CoPtSi4 in P4/mmm, #123 was studied in PET-OMAD-S (machine-learned potential), where its elastic Debye temperature θD equals 381.6 K.

Y2CuGa3 in Cm, #8 was studied in HSE (remark: doubtful: it includes the strain energy of another functional's geometry), where its heat of formation equals -0.67 eV atom⁻¹.

Within evGW0@r2SCAN, Li2SiS3 in Cc, #9 is found to have a theoretical bandgap energy of 5.22 eV.

Sc2NiSb in Amm2, #38 was studied in MACE-MPA-0 (machine-learned potential), where its V/N equals 20.1 Å³/atom.

Ba2V2Se2OF2 in I4/mmm, #139 (-1.5% strain applied along the [100] axis) was studied in r2SCAN+D3(BJ) (remark: not the ground state), where its largest local magnetic moment (spin contribution) equals 2.348 Bohr magnetons, its strain energy equals 1.788 meV/atom and its uniaxial stress (tension positive) equals -2.007 GPa.

Within WC, Ce2AuZnSi2 in P-6m2, #187 is found to have a theoretical bandgap energy of 0.00 eV.

Within EV93, Li2CaMgBr6 in R3, #146 is found to have a theoretical bandgap energy of 5.19 eV.

copper aluminum disulfide (CuAlS2) in P6_3/mmc, #194 was studied in GGA-PBEsol (remark: without LO-TO splitting), where its maximum zone-center phonon frequency (no LO-TO splitting) equals 499 1/cm. Experiment gives CuAlS2 (I-42d) a highest zone-centre phonon of 446 cm⁻¹ (single crystal, 300 K, Raman scattering).

YRhPdZn in F-43m was studied in GGA-PBEsol, where its V/N equals 16.5 Å³/atom.

hexagonal GST-147 (+0.75% strain applied along the [11-20] axis) was studied in B1WC (remark: doubtful), where its theoretical minimum direct energy gap equals 0.761 eV.

Within BLYP, Sn2CN4 in Aea2, #41 (+1.2% strain applied along the [001] axis) is found to have a V/N of 20.2 Å³/atom.

SiGe in P-3m1, #164 (under biaxial strain of +0.75% in the (0001) plane) was studied in BEEF-vdW, where its strain energy equals 1.335 meV/atom and its average in-plane normal stress (+ tensile, − compressive) equals 1.335 GPa.

Within HSE, Sr4Ga6O12Te in I-43m is found to have a theoretical bandgap energy of 3.19 eV.

ScLu2TaO7 in Cmcm, #63 was studied in r²SCAN, where its average electron effective mass equals 1.09 mₑ.

Within r2SCAN+SOC, BaSr2Pb3S6 in C2/m, #12 is found to have a theoretical bandgap energy of 1.73 eV.

Within r²SCAN, Zn5S4Se in R3m, #160 (remark: without LO-TO splitting) is found to have a maximum zone-center phonon frequency (no LO-TO splitting) of 338 1/cm.